Calculated properties

PBE+U gives V6AgO15F in #38 a calculated gap between occupied and unoccupied bands at the sampled k-points (may overestimate the band gap, reported as 0 below 0.1 eV) of 0.00 eV.

When Cu (Fm-3m) is measured, the shear modulus is 48 GPa (fcc), the Young's modulus is 123 GPa (fcc), the C11 is 168 GPa (fcc, single crystal) and the C12 is 121.6 GPa (fcc, 300 K, resonant ultrasound spectroscopy). RPBE gives Cu in Fm-3m a density of states N(E) averaged over approximately E_F ± 0.2 eV of 0.310 states/eV per atom, a mean Fermi velocity ⟨v_F⟩ of 10.81 10⁵ m/s, a polycrystalline shear modulus in the Voigt-Reuss-Hill approximation of 46.44 GPa, a Young's modulus (Voigt–Reuss–Hill average) of 123.8 GPa, a c11 of 155.4 GPa and a c12 of 107.1 GPa.

PBEsol gives Sn2GeSiO8 in #82 a theoretical density of 6.396 g/cc, a mean nearest-neighbor separation of 1.786 angstrom, a length of lattice vector a of 4.753 angstrom, a c of 10.71 angstrom and a mean Sn-site bond distance (CN = 8) of 2.200 angstrom.

PBEsol gives LaYAl2O6 in R32 (remark: without LO-TO splitting) an ω_max(Γ) of 763 cm-1.

r2SCAN gives Zr2PbBaO6 in #38 (at a pressure of 6 GPa) a calculated E_g (direct) of 4.386 eV.

PBEsol gives Ni2PtFe in #10 ((010) in-plane biaxial strain of +0.75%) an average volume per atom of 12.0 Å^3/atom.

PBEsol gives B4PAs2Sb in #160 an average volume per atom of 14.2 Å^3/atom.

LDA gives SnNbS2Se2 in #10 ((100) in-plane biaxial strain of -1.6%) a density of states N(E) averaged over approximately E_F ± 0.2 eV of 0.472 states/eV per atom and a mean in-plane stress σ_∥ (positive = tensile) of -1.917 GPa.

PBE predicts that Mn2ZnSe4 in #227 ((001) in-plane biaxial strain of -1.2%) has a density of states N(E) averaged over approximately E_F ± 0.4 eV of 0.445 states/eV per atom, a spin polarization near the Fermi level of 57.93 %, a largest atomic spin magnetic moment of 3.758 μB, an E_strained − E_unstrained of 0.830 meV/atom and a mean in-plane stress σ_∥ (positive = tensile) of -0.541 GPa.

SevenNet-l3i5 (machine-learned potential) gives Zr6CP5 in #12 a polycrystalline shear modulus in the Voigt-Reuss-Hill approximation of 55.26 GPa and a Young's modulus (Voigt–Reuss–Hill average) of 145.8 GPa.

PBE predicts that HfGe3O8 in #38 (remark: doubtful: it includes the strain energy of another functional's geometry) has a ΔH_f of -1.87 eV/atom.

In experiments on PdMn (P4/mmm), the ordered moment is 4.4 μB (for Mn, neutron diffraction). r2SCAN predicts that CsCl-type PdMn has a largest atomic spin magnetic moment of 4.175 μB.

LDA gives Ge2SSe in #31 (ε_biax = -1.5% in the (010) plane, all other strains zero) a harmonic average of the effective mass of holes over crystal directions of 0.249 m0.

PBE gives NbSiC2 in #156 an average volume per atom of 12.4 Å^3/atom.

revTPSS gives HfZr2TiO8 in I-4 an effective mass of electrons of 2.74 m0.

In the lab, Bi2S3 (Pnma) shows a Young's modulus of 41.5 GPa. SevenNet-l3i5+D3(BJ) (machine-learned potential) gives Bi2S3 in #166 a polycrystalline shear modulus in the Voigt-Reuss-Hill approximation of 18.96 GPa, a Young's modulus (Voigt–Reuss–Hill average) of 48.54 GPa, a c11 of 77.06 GPa, a c12 of 28.38 GPa, a c13 of 24.43 GPa and a c33 of 40.87 GPa.